Calculated properties

* 4H-silicon carbide: non-SCC DFTB (tight binding) V/N 10.5 Å³ per atom; vs lab value: SiC (R3m): volume = 10.33 Å³/atom (diffraction)